crystal  symmetry  case  lab value  theory  atomic volume [Å3/atom]
TiO2-II  Pbcn  -1.5% biaxial strain in the (100) plane  unstrained TiO2 (P42/mnm): volume 10.41 Å³/atom (diffraction)  Buckingham (force field)  9.9
Al5CoCu  Cm  +1.2% [010] uniaxial strain  -  MACE-MPA-0 (machine-learned potential)  14.3
AuNi3  Imm2  -  -  MACE-MPA-0 (machine-learned potential)  12.8
ScSe (scandium monoselenide)  P6_3mc  -  ScSe (Fm-3m): volume 20.09 Å³/atom (diffraction)  PBE+D3(BJ)  26.0
α-quartz BeF2  P3121  -  volume 11.21 Å³/atom (100 K, diffraction)  MACE-MPA-0+D3(BJ) (machine-learned potential)  11.7
CoInNi  P6_3/mmc  external pressure of 8 GPa  -  DFT (PBE)  13.4
Pb2HfTiO6  Pmm2  -  -  vdW-DF  14.4
ordered CoGa0.5Al0.5  P4/mmm  +1% equibiaxial strain in (110)  -  DFT (PBE)  12.0